First-principles data

monoclinic SnHgSe₂ (space group Cm) | PBE+D3(BJ) | E_form -0.3 eV per atom
rhombohedral Sr₂Hg₄CdIn (space group R-3m) | DFT-PBEsol | V/N 25 Å^3/atom
orthorhombic ordered Ta₀.₅Nb₀.₅Al₃ (space group Cmmm) | MACE-MPA-0 (machine-learned potential) (remark: without LO-TO splitting) | ω_max(Γ) 376 1/cm
trigonal AlGa₃N₂P₂ (space group P3m1), (0001) biaxial strain, ε = +2.4% | DFT-PBEsol | lattice parameter a 3.585 Å | lattice constant c 11.53 Å | mass per unit volume 4.221 g/cm³ | mean nearest-neighbour (NN) spacing 2.065 Å | min. Ga–1NN distance 1.952 Å | longest Ga bond length in the first coordination shell 2.353 Å
tetragonal ordered In₀.₂₅Ga₀.₇₅Sb (space group I-42m), Fmm2 atomic arrangement | DFT-r2SCAN | mass per unit volume 5.546 g/cm³ | mean nearest-neighbour (NN) spacing 2.682 Å | lattice parameter a 6.243 Å | lattice constant c 24.92 Å
BiSbN₂F₂, sheet | PBE+D3(BJ) | conduction band minimum below the vacuum level 4.4 eV
Ti2WNiSi4 (space group Pm) | DFT-PBEsol | V/N 14 Å^3/atom
Mg4SnSiO8 (space group C2/m) | DFT-PBE | Hill shear modulus 75.44 GPa | aggregate Young's modulus Y (VRH) 192.6 GPa | Poisson's ratio (Voigt–Reuss–Hill average) 0.277 | speed of sound (longitudinal, polycrystalline) 7.778 km s⁻¹ | transverse sound velocity vt of the polycrystalline aggregate 4.322 km s⁻¹
rhombohedral MnPd (space group R-3m) | DFT-PBEsol (remark: not the ground state) | E_form 0.1 eV per atom
trigonal IrPtO₄ (space group P-3m1), (0001) biaxial strain, ε = -1.6% | DFT-PBEsol | electronic DOS in a window of about ±0.2 eV centered on the Fermi energy 0.428 states/eV per atom
2H-Ag | GFN1-xTB (tight binding) | V/N 19 Å^3/atom [experiment: volume 17.81 Å³/atom (diffraction)]
In2GaAlO6 (space group R3) | DFT-r2SCAN | V/N 11 Å^3/atom
cubic Ba₂ZrPbO₆ (space group Fm-3m) | DFT-PBE | lattice parameter a 8.572 Å | mass per unit volume 7.056 g/cm³ | mean nearest-neighbour (NN) spacing 2.293 Å
4H-GeC (space group P6₃mc), (0001) biaxial strain, ε = -2% | DFT-HSE06 | theoretical bandgap energy 3.0 eV
Sn₄N₄Cl₃Br, sheet, at the lattice parameters of Ti₄N₄Cl₃Br | DFT-PBE (remark: doubtful) | conduction band minimum below the vacuum level 4.2 eV
tetragonal perovskite BaTiO₃, (001) plane strained biaxially by +1.5%, remaining dimensions unchanged | DFT-PBEsol (remark: doubtful) | refractive index difference ne − no -0.138 [experiment: unstrained BaTiO3 (tetragonal, P4mm): size of the birefringence 0.055 (single crystal, at 589 nm, 298 K, optically negative, nc < na)]
TiNbCSi (space group R3m) | DFT-PBE | electronic DOS in a window of about ±0.2 eV centered on the Fermi energy 0.624 states/eV per atom | mean magnitude of the group velocity on the Fermi surface 3.895 10⁵ m/s
rhombohedral La₂Au₄CdGe (space group R-3m) | DFT-PBEsol | mass per unit volume 11.73 g/cm³ | mean nearest-neighbour (NN) spacing 2.930 Å | lattice parameter a 4.786 Å | lattice constant c 26.76 Å | average nearest-neighbor distance at the 8-coordinate Cd site 3.046 Å
hexagonal B₂NP (space group P-6m2) | rVV10 | Hill shear modulus 39.44 GPa | aggregate Young's modulus Y (VRH) 103.0 GPa | elastic constant C11 414.1 GPa | elastic constant C12 224.5 GPa | elastic constant C13 -0.06 GPa | elastic constant C33 33.98 GPa
La6MgInC2 (space group P4/mmm) | DFT-PBEsol | V/N 28 Å^3/atom
Mg2AsI (space group P3m1), -2.25% biaxial strain in the (10-10) plane, other dimensions held | r2SCAN0 | theoretical bandgap energy 3.4 eV
orthorhombic IrMnO₄ (space group Cmmm) | PW91 (remark: not the ground state) | magnetic moment per atom 0.4 Bohr magnetons per atom
Ag3Sb (space group Pmm2) | DFT (LDA) | lowest optical-branch frequency at the BZ center (negative for an imaginary mode) 70.43 1/cm
rock-salt LiCl, external pressure of 3 GPa | DFT-r2SCAN | direction-averaged hole mass mh (harmonic mean) 1.251 m_0 | temperature of fusion (T_fus) 1359 K [experiment: LiCl (cubic, Fm-3m) at ambient pressure: melting point 614 °C]